DFT results

When arsenopyrite-type FeAsTe (ε_[010] = -1%, uniaxial) is calculated with PET-OMat-S (machine-learned potential), the average volume per atom is 18.0 Å³/atom.
We ran TPSS on TiTaW₂ (F4̄3m, #216) and found that its average volume per atom is 16.2 Å³/atom.
When Rb2AgNbO4 (I-42m) is calculated with r2SCAN, the average volume per atom is 20.6 Å³/atom.
We ran LDA+U on α-quartz SiO2 (P3221) and found that its average volume per atom is 11.6 Å³/atom. Measurements on SiO2 (P3221) find a volume of 12.54 Å³/atom (diffraction).
We ran r²SCAN+D3(BJ) on Zr₃TiS₈ (R3̄m, #166) and found that its average volume per atom is 22.4 Å³/atom.
When GaAl₂BP₄ (R3m, #160) ((0001) in-plane biaxial strain of -2.4%) is calculated with PET-OMat-S (machine-learned potential), the average volume per atom is 17.9 Å³/atom.
When Ca2Al3 (Immm) is calculated with PBEsol, the average volume per atom is 24.0 Å³/atom.
We ran LDA on PbSnSeTe (C2/m) and found that its average volume per atom is 28.7 Å³/atom.